Simulation summary

rev-vdW-DF2 gives Cu<sub>2</sub>HgPbTe<sub>4</sub> (space group I-42m, No. 121) a formation energy of -0.05 eV/atom.
HSE06 predicts that YTlSnI<sub>6</sub> (space group P312, No. 149) has a formation energy of -1.15 eV/atom.
PBEsol+SOC predicts that CrLi<sub>8</sub> (space group I4/mmm, No. 139) has a net magnetization of 0.55 μ_B/atom.
BLYP gives ordered Mg<sub>0.75</sub>Zn<sub>0.25</sub>O (space group P3m1, No. 156) (+1% [0001] uniaxial strain) a strain energy of 0.681 meV per atom and an applied uniaxial stress (σ > 0 for tension) of 1.717 GPa.
AM05 predicts that ordered Ti<sub>3</sub>RuZn<sub>0.5</sub>Cd<sub>1.5</sub> (space group I4mm, No. 107) has a density of states within about 0.4 eV of the Fermi energy of 0.882 states/eV per atom.
PBEsol gives BaCaCdTe3 (space group Cmcm) a wavenumber of the lowest-lying optical phonon at the Brillouin zone centre (negative if imaginary) of 23.93 1/cm, a one-third of the trace of the high-frequency dielectric tensor of 7.739 and a direction-averaged n(0) of 2.782.
HSE06 gives Pb<sub>6</sub>SSe<sub>5</sub> (space group C2/m, No. 12) (ε<sub>biax</sub> = +1% in the (100) plane, all other strains zero) a mean NN distance of 3.056 angstrom, a distance from selenium to the closest atom in its first coordination shell of 3.080 angstrom and a maximum first-shell Se–neighbour separation r<sub>max</sub> of 3.152 angstrom.
SevenNet-l3i5 (machine-learned potential) gives Rb2AcYTe4 (space group P2/m) a wavenumber of the lowest-lying optical phonon at the Brillouin zone centre (negative if imaginary) of 26.09 1/cm.
LDA gives In2S3 (space group C2/m) (remark: without LO-TO splitting) a highest optical phonon frequency at Γ of 365 1/cm. As measured, In2S3 (tetragonal defect spinel, I41/amd) has a highest zone-centre phonon of 367 cm⁻¹ (Raman scattering).
HSE03 gives CaPtO<sub>3</sub> (space group Cmcm, No. 63) a theoretical bandgap of 2.73 eV.
r2SCAN predicts that TiTa<sub>3</sub> (space group Immm, No. 71) (under 8 GPa) has a cell length a of 3.243 angstrom, a lattice constant b of 4.607 angstrom, a lattice parameter c of 9.127 angstrom, a crystal density of 14.39 g/cm³, a mean NN distance of 2.791 angstrom and an avg. NN distance at the Ti site (8 neighbors) of 2.817 angstrom.
PBEsol predicts that β-ZrMo<sub>2</sub>O<sub>8</sub> (-0.8% [010] uniaxial strain) has a static dielectric constant of 13.9.